We ran DFT (PBEsol) on Al₂S₃ in #9 (in the Ga₂S₃ lattice) (remark: doubtful) and found that its electron effective mass is 0.30 mₑ.
When Ni₃Pt in #166 (spin polarisation off) is calculated with DFT (r2SCAN) (remark: doubtful: it includes the strain energy of another functional's geometry), the energy with respect to the ferromagnetically initialized state is 144.9 meV per Ni atom.
When SnCSi₆ in #160 is calculated with DFT (PBE) (remark: doubtful), the average DOS within approximately ±0.2 eV of the Fermi level is 0.089 states/eV per atom.
When LuYCu6 in R-3m is calculated with DFT (PBEsol), the average DOS within approximately ±0.2 eV of the Fermi level is 0.530 states/eV per atom.
When NbLiO₃ in #160 is calculated with HSE06@PBE, the calculated Eg (direct) is 5.554 eV. As measured, NbLiO3 (R3c) has a smallest direct gap of 4.12 eV (optical absorption).
We ran DFT (r2SCAN) on Ni₃MgRb₄F₁₂ in #65 and found that its largest local magnetic moment (spin contribution) is 1.780 μ_B.
When tetragonal SrTiO3 in I4/mcm (-0.75% biaxial strain in the (001) plane) is calculated with DFT (PBEsol), the mean atomic volume is 11.7 A^3/atom. As measured, unstrained SrTiO3 (I4/mcm) has a volume of 11.84 Å³/atom (diffraction).
We ran rev-vdW-DF2 on rock-salt LaSe in #225 (3 GPa) and found that its mean atomic volume is 27.4 A^3/atom. As measured, LaSe (Fm-3m) at ambient pressure has a volume of 27.65 Å³/atom (diffraction).